Simulation summary

[SevenNet-0 (machine-learned potential)] hexagonal NiTaGe (P-62m, #189): average volume per atom = 14 Å^3/atom
[HSEsol] orthorhombic AlZr3N (Cmcm, #63), -1.5% strain applied along the [001] axis: average volume per atom = 17 Å^3/atom
[rev-vdW-DF2] rhombohedral BSe (R-3m, #166), at p = 2 GPa: average volume per atom = 16 Å^3/atom
[MACE-MPA-0 (machine-learned potential)] Cd6S3Se2Te (R3m): average volume per atom = 29 Å^3/atom
[PBEsol] cubic Fe13Ge3 (Pm-3m, #221), +3% strain applied along the [111] axis: average volume per atom = 11 Å^3/atom
[MS1] hexagonal InHf3 (P6_3/mmc, #194): average volume per atom = 21 Å^3/atom
[PBEsol] tetragonal Mo5Si3 (I4/mcm, #140), at p = 2 GPa: average volume per atom = 14 Å^3/atom [expt.: Mo5Si3 (I4/mcm) at ambient pressure: volume 14.17 Å³/atom (diffraction)]
[PBEsol] rhombohedral MgGeN2 (R-3m, #166), +0.5% strain applied along the [1-100] axis: average volume per atom = 10 Å^3/atom
[MACE-MPA-0 (machine-learned potential)] trigonal Cd4Hg2S3Se3 (P3m1, #156): average volume per atom = 29 Å^3/atom
[BEEF-vdW] rhombohedral ordered Sn0.5Si3.5Ge3C (R3m, #160), -1.6% (0001) biaxial strain: average volume per atom = 19 Å^3/atom
[PBEsol] HfMoSn2S8 (C2/m), +0.8% biaxial strain in the (001) plane: average volume per atom = 23 Å^3/atom
[HSE06] rhombohedral Na2RbP (R3m, #160): average volume per atom = 33 Å^3/atom
[LDA] N (C2221): average volume per atom = 17 Å^3/atom
[PBEsol] orthorhombic antiperovskite Ca3SiO (Pnma, #62), at p = 3 GPa: average volume per atom = 19 Å^3/atom [expt.: Ca3SiO (Pnma) at ambient pressure: volume 20.98 Å³/atom (diffraction)]
[WC] α-GaAgO2, +1.6% strain applied along the [0001] axis: average volume per atom = 12 Å^3/atom [expt.: unstrained GaAgO2 (Pna21): volume 13.59 Å³/atom (293 K, diffraction)]
[r2SCAN] orthorhombic BaTeBr (Immm, #71): average volume per atom = 40 Å^3/atom
[r2SCAN] tetragonal Ti2FeSi2 (P4/mbm, #127), +1.5% (100) biaxial strain (remark: doubtful): average volume per atom = 14 Å^3/atom
[r2SCAN] Sc4Pd2AgIn (R-3m), +1% biaxial strain in the (11-20) plane: average volume per atom = 20 Å^3/atom
[r2SCAN] MgHg2Zn3Te6 (Pmm2), at 3 GPa: average volume per atom = 30 Å^3/atom
[PBEsol] rhombohedral SnCdPb2S4 (R3m, #160): average volume per atom = 24 Å^3/atom
[PBEsol] hexagonal Ni6Pt2LaCaB2 (P6/mmm, #191), +1% (0001) biaxial strain: average volume per atom = 13 Å^3/atom
[MACE-MPA-0 (machine-learned potential)] B2 MnNi (Pm-3m, #221): average volume per atom = 13 Å^3/atom [expt.: volume 13.23 Å³/atom (diffraction)]
[PBEsol] hexagonal Nb4B2TiSe (P-6m2, #187): average volume per atom = 15 Å^3/atom
[r2SCAN] monoclinic Al2In4Y3 (C2/m, #12): average volume per atom = 24 Å^3/atom